Calculated properties

With HSE06, we obtain for cubic Ba2CaAuO6 [Fm-3m] a calculated energy band gap of 0.17 eV.
Calculations on monoclinic Ba5V5O14 [C2/m] with HSE06 yield a calculated energy band gap of 0.99 eV.
In experiments on Cu2ZnSnSe4 (I-4), the band gap is 1.04 eV. Calculations on stannite-type copper zinc tin selenide (using the HSE06-relaxed structure) with G0W0 from HSE06 yield a calculated energy band gap of 0.98 eV.
With GW (G0W0 from r2SCAN), we obtain for AgCuCdSiS4 [I-4] a calculated energy band gap of 2.18 eV.
Calculations on monoclinic Tl3CuNb2Se12 [P21/c] (using the r2SCAN-rVV10 relaxed structure) with G0W0 from r2SCAN yield a calculated energy band gap of 1.73 eV.
Experiment gives CuSCN (R3m) an optical gap of 3.6 eV (β, p-type, absorption edge at 345 nm, diffuse reflectance). With GW (G0W0 from r2SCAN), we obtain for 3R β-cuprous thiocyanate [R3m] a calculated energy band gap of 3.90 eV.
With HSE06, we obtain for trigonal KAgInBr6 [P312] a calculated energy band gap of 0.29 eV.
Calculations on monoclinic Cs2Ce2HfS6 [C2/m] with HSE06 yield a calculated energy band gap of 2.78 eV.
Calculations on tetragonal Cu2PaF8 [I-42m] with HSE06 yield a calculated energy band gap of 0.16 eV.
With HSE06, we obtain for rhombohedral Cs2HgNp3S8 [R3m] a calculated energy band gap of 0.84 eV.
In experiments on PdS (P42/m), the optical gap is 1.6 eV (at an unstated temperature). With GW (G0W0 from HSE06), we obtain for vysotskite (palladium monosulfide) [P42/m] a calculated energy band gap of 0.85 eV.
Calculations on TlVO3 [Pbcm] with GW (G0W0 from r2SCAN) yield a calculated energy band gap of 4.61 eV.
In the lab, La2O2(SO4) (C2/c) shows a band gap of 5.3 eV (monoclinic). Calculations on monoclinic lanthanum oxysulphate [C2/c] with GW (G0W0 from r2SCAN) yield a calculated energy band gap of 7.62 eV.
Measurements on CuGaSeS (I-42d) find an optical gap of 1.92 eV (temperature not clearly stated, probably 77 K, absorption). With GW (G0W0 from r2SCAN), we obtain for monoclinic CuGaSeS [Cc] a calculated energy band gap of 1.74 eV.
When PrLuSe3 (Cmcm) is measured, the band gap is 1.56 eV (powder, diffuse reflectance). With G0W0 from r2SCAN, we obtain for orthorhombic PrLuSe3 [Cmcm] (using the r2SCAN-rVV10 relaxed structure) (remark: 4f levels left out) a calculated energy band gap of 1.42 eV.
In experiments on BiMnO3 (C2/c), the band gap is 0.9 eV (monoclinic distorted perovskite, powder, soft X-ray emission and absorption). With PBE0, we obtain for BiMnO3 [C2/c] a calculated energy band gap of 2.92 eV.
Calculations on trigonal Ca3Ga3Ge3O14 [P321] with HSE06 yield a calculated energy band gap of 0.24 eV.
Calculations on cubic Ca2AuSb [Fm-3m] with GW (G0W0 from r2SCAN) yield a calculated energy band gap of 0.57 eV.
Experimentally, Cs3Cu2I5 (Pnma) has a band gap of 3.8 eV (single crystal). Calculations on Cs3Cu2I5 [Pnma] (on the r2SCAN+rVV10 structure) with G0W0 from r2SCAN, plus r2SCAN's shift by spin-orbit coupling yield a calculated energy band gap of 4.52 eV.
With GW (G0W0 from r2SCAN), we obtain for CuMg14AlO16 [P4/mmm] a calculated energy band gap of 3.41 eV.
With HSE06+D3, we obtain for spinel LiTi2O4 [Fd-3m] a calculated energy band gap of 0.62 eV.
With HSE06, we obtain for a chemically disordered alloy of Fe0.5Cr1.5O3 [R-3c] a calculated energy band gap of 3.22 eV.
Measurements on V2O5 (Pmmn) find an optical gap of 2.2 eV (orthorhombic, single crystal, optical absorption edge). Calculations on α-divanadium pentoxide [Pmmn] (using the r2SCAN-rVV10 relaxed structure) with G0W0 from r2SCAN yield a calculated energy band gap of 3.10 eV.
In the lab, Pb2V2O5(SeO3)2 (triclinic) shows a band gap of 2.39 eV. Calculations on triclinic Pb2V2O5(SeO3)2 [P-1] (using the r²SCAN-relaxed structure) with evGW0 yield a calculated energy band gap of 4.54 eV.
In experiments on Cu3TiO4 (phase not stated), the optical gap is 2.15 eV ((Ahν)^1/2 plot, UV-Vis DRS Tauc plot). With r2SCAN+U, we obtain for monoclinic Cu3TiO4 [C2/m] a calculated energy band gap of 1.42 eV.
Calculations on orthorhombic HgZn2O3 [Fdd2] with GW (G0W0 from HSE06) yield a calculated energy band gap of 1.60 eV.
With HSE06, we obtain for a chemically disordered alloy of Ba2.25Sr0.75GeO [Pnma] a calculated energy band gap of 0.58 eV.
With HSE06, we obtain for trigonal SrZrRuO6 [P-31c] a calculated energy band gap of 1.05 eV.
With HSE06, we obtain for monoclinic V2Se3 [C2/c] a calculated energy band gap of 0.20 eV.
With G0W0 from r2SCAN, plus r2SCAN's shift by spin-orbit coupling, we obtain for orthorhombic La3CuO2S3 [Pnma] (using the r²SCAN-relaxed structure) a calculated energy band gap of 2.06 eV.
Calculations on cubic Sr2YbReO6 [Fm-3m] with HSE06 yield a calculated energy band gap of 0.16 eV.
As measured, MgTi2O5 (Cmcm) has a band gap of 3.4 eV (pseudobrookite). Calculations on karrooite (magnesium dititanate) [Cmcm] (using the r²SCAN-relaxed structure) with G0W0 from HSE06 yield a calculated energy band gap of 5.18 eV.